DFT results

chalcopyrite silver indium diselenide by M06-SX → cell volume per atom 28 A^3/atom [observed: volume 27.27 Å³/atom (diffraction)]
CuNi2IO6 (R3, no. 146) by PET-OMat-S (machine-learned potential) → elastic stiffness coefficient c44 25.92 GPa, Poisson's ratio ν_H in the Hill approximation 0.384, polycrystalline longitudinal elastic wave velocity v_l 5.572 km/s, polycrystalline transverse sound velocity 2.415 km/s, Debye characteristic temperature from elastic data 364.3 K